Formula & Space group & Case & Method & Remark & Result & experimental value \\
\hline
TaW4ZrN6 & P-6m2 & - & MACE-MPA-0 (machine-learned potential) & without LO-TO splitting & highest zone-center phonon 553 cm-1 & - \\
In2B2PAsSb2 & Amm2 & - & DFT-r2SCAN & - & formation energy 0.19 eV/atom & - \\
TaCo4Al5 & P4/mmm & biaxially strained by -0.5% in the (001) plane & DFT-HSE06 & - & calculated band gap 0.00 eV & - \\
MgB4 & Pnma & biaxially strained by +1.2% in the (100) plane & SevenNet-0 (machine-learned potential) & - & volume 9.0 Å³/atom & unstrained MgB4 (Pnma): volume = 9.04 Å³/atom (diffraction) \\